Ge2 Ir1 La1 (space group Cmcm) | r²SCAN | crystal density: 9.48 g/cm^3 | energy relative to competing phases: -24 meV atom⁻¹ | E_coh: 5.59 eV/atom | Fermi-level density of states: 0.48 per eV per atom
Ba2H2Te (space group I4/mmm) | r²SCAN | mean atomic volume: 27.0 Å3/atom
Eu2 F2 N1 (space group P4/nmm) | r²SCAN | mean atomic volume: 14.9 Å3/atom
SiC: 4H-SiC with 4 C added and 1 Si removed, in charge state −2, structure 8c2240 | PBEsol | energy change from the start: -8.30 eV
Ba(OH)I (space group Pnma) | r2SCAN+rVV10 | formation enthalpy: -2.10 eV/atom
mixed Br/CN-terminated Si(111) (Br:CN = 2:1) | r2SCAN | ionization potential: 6.71 eV | E_vac − E_CBM: 5.95 eV
Li1 O9 P3 Pb1 (space group P-1) | HSE06 | computed band gap: 6.14 eV
TiSi2N4 (space group P-3m1) | HSE06 | computed band gap: 1.59 eV
LuSBr (space group Pmmn) | r2SCAN+D4 | mean atomic volume: 28.2 Å3/atom
Ba1 Co4 Th4 (space group Pmmn) | r2SCAN+rVV10 | formation enthalpy: -0.09 eV/atom
Cu1 Lu1 S2 (space group P3m1) | r²SCAN | mean atomic volume: 19.4 Å3/atom; vs experiment: Cu1 Lu1 S2 (Pnma): volume = 20.06 Å³/atom (diffraction)
Pd3In-coated rhodium (111) at 170 °C under a strain of +1.5% | RPBE harmonic vibrations | M–CO stretching frequency of atop CO: 408 cm-1